Cu$_3$Pd$_3$V$_2$ (C222) was studied in HSE03 (remark: not the ground state), where its magnetization M equals 0.7 μB/atom.
RuCo2Ni2 (R-3m) (+1.6% biaxial strain in the (0001) plane) was studied in HISS, where its magnetization M equals 1.5 μB/atom.
YVCu2Te4 (P2/m) was studied in optPBE-vdW, where its magnetization M equals 0.3 μB/atom.
Within GGA-PBEsol, L10 CoPt is found to have a magnetization M of 1.1 μB/atom. In the lab, CoPt (P4/mmm) shows a net moment of 1.2 μB/atom.
Within HSE, FeMn$_2$Ni$_4$Pt$_2$ (Immm) (remark: not the ground state; doubtful: it relaxed to a cell whose proportions differ from the given one's by over 8%) is found to have a magnetization M of 1.7 μB/atom.
Within rVV10, Br$_6$HfV (P-31m) is found to have a magnetization M of 0.0 μB/atom.
Au$_2$CoRu (I-4m2) was studied in HSE, where its magnetization M equals 1.1 μB/atom.
Within WC, CrAuS2 (R-3m) is found to have a magnetization M of 0.0 μB/atom.